Calculated properties

lacunar spinel GaMo4S8 [F-43m, no. 216] by PBE → lattice constant a 9.813 Å [expt.: a = 9.74 Å (diffraction)]
schreibersite (triiron phosphide) by revPBE → lattice constant a 9.113 Å, unit cell dimension c 4.403 Å [expt.: a = 9.09, c = 4.446 Å (Fe3P type)]
FeSi2 (iron disilicide) [Cmce, no. 64] by optB86b-vdW → lattice constant a 9.857 Å, cell parameter along the b axis 7.747 Å, unit cell dimension c 7.796 Å [expt.: a = 9.863, b = 7.791, c = 7.833 Å (diffraction, on the paper's own axes)]
KZn4(BO3)3 [P2/c, no. 13] by r2SCAN → lattice constant a 6.886 Å, cell parameter along the b axis 4.994 Å, unit cell dimension c 12.548 Å, unit cell parameter beta 93.02 deg
monoclinic tungsten(VI) oxide [P2_1/c, no. 14] by LDA → lattice constant a 7.391 Å, cell parameter along the b axis 7.393 Å, unit cell dimension c 10.553 Å, unit cell parameter beta 133.82 deg [expt.: a = 7.297, b = 7.528, c = 7.68 Å (monoclinic, powder, P21/n setting, XRD Rietveld refinement, on the paper's own axes)]
Ba2BiInSe5 [Cmc2_1, no. 36] by vdW-DF-cx → lattice constant a 4.319 Å, cell parameter along the b axis 18.970 Å, unit cell dimension c 13.086 Å [expt.: a = 4.328, b = 19.117, c = 13.181 Å (293 K, diffraction, on the paper's own axes)]
inverse spinel nickel ferrite [Imma, no. 74] by revPBE → lattice constant a 5.949 Å, cell parameter along the b axis 5.973 Å, unit cell dimension c 8.357 Å
SrAuSi3 [I4mm, no. 107] by r2SCAN → lattice constant a 4.429 Å, unit cell dimension c 9.888 Å [expt.: a = 4.409, c = 9.947 Å]
hedenbergite (CaFeSi2O6) by RPBE → lattice constant a 10.128 Å, cell parameter along the b axis 9.199 Å, unit cell dimension c 5.353 Å, unit cell parameter beta 105.32 deg [expt.: a = 9.843, b = 9.007, c = 5.24 Å (1.4 K, powder neutron diffraction, on the paper's own axes)]
spinel zinc ferrite [Fd-3m, no. 227] by BLYP → lattice constant a 8.582 Å [expt.: a = 8.441 Å (spinel, synthetic)]
Th2Se5 [Pbcn, no. 60] by r2SCAN+D4 → lattice constant a 7.999 Å, cell parameter along the b axis 10.686 Å, unit cell dimension c 8.010 Å [expt.: a = 7.922, b = 10.716, c = 7.938 Å (diffraction, on the paper's own axes)]
chalcopyrite lithium gallium telluride by r2SCANh → lattice constant a 6.370 Å, unit cell dimension c 11.804 Å [expt.: a = 6.338, c = 11.701 Å (chalcopyrite, 300 K, powder XRD)]
tetrahedrite Cu12Sb4S13 by rev-vdW-DF2 → lattice constant a 10.323 Å [expt.: a = 10.327 Å (tetrahedrite)]
beta-potassium sulphate by r2SCANh → lattice constant a 7.445 Å, cell parameter along the b axis 5.733 Å, unit cell dimension c 10.022 Å [expt.: a = 7.429, b = 5.73, c = 10.01 Å (100 K, diffraction, on the paper's own axes)]
Bi2Hg3S2Cl8 [C2/m] by LAK → lattice constant a 13.302 Å, cell parameter along the b axis 7.569 Å, unit cell dimension c 9.466 Å, unit cell parameter beta 116.88 deg [expt.: a = 12.938, b = 7.383, c = 9.261 Å (on the paper's own axes)]
KAsSe2 [Cc, no. 9] by LAK → lattice constant a 7.850 Å, cell parameter along the b axis 10.737 Å, unit cell dimension c 12.923 Å, unit cell parameter beta 108.77 deg
LaIr2 [Fd-3m, no. 227] by HSE06 → lattice constant a 7.666 Å [expt.: a = 7.694 Å (single crystal, single-crystal X-ray diffraction)]
KB3O5 [P21/c] by PBE+D3 → lattice constant a 9.328 Å, cell parameter along the b axis 6.682 Å, unit cell dimension c 21.151 Å, unit cell parameter beta 94.51 deg
YAP (yttrium orthoaluminate) by LDA → lattice constant a 5.276 Å, cell parameter along the b axis 7.292 Å, unit cell dimension c 5.116 Å [expt.: a = 3.68 Å (perovskite, cubic or pseudocubic cell, on the paper's own axes)]
Cs3Sb2Br9 [P-3m1] by revPBE → lattice constant a 8.471 Å, unit cell dimension c 10.325 Å [expt.: a = 7.902, c = 9.712 Å (layered vacancy-ordered perovskite, 300 K, powder XRD)]
paraelectric antimony sulfoiodide [Pnma, no. 62] by BEEF-vdW → lattice constant a 9.138 Å, cell parameter along the b axis 4.164 Å, unit cell dimension c 10.931 Å [expt.: a = 8.533, b = 4.104, c = 10.142 Å (powder, 300 K, synchrotron XRD, on the paper's own axes)]
Zr5Pb3 [P6_3/mcm, no. 193] by r2SCAN+rVV10 → lattice constant a 8.596 Å, unit cell dimension c 5.838 Å [expt.: a = 8.53 Å (Mn5Si3 type)]
L10 iron platinum [P4/mmm, no. 123] by BLYP → lattice constant a 2.780 Å, unit cell dimension c 3.826 Å [expt.: a = 2.719, c = 3.722 Å (CuAu type (L1_0), primitive tetragonal cell, c/a = 1.369)]
Mg3(BO3)2 [Pnnm] by RPBE → lattice constant a 4.581 Å, cell parameter along the b axis 5.535 Å, unit cell dimension c 8.601 Å [expt.: a = 4.497, b = 5.398, c = 8.416 Å (diffraction, on the paper's own axes)]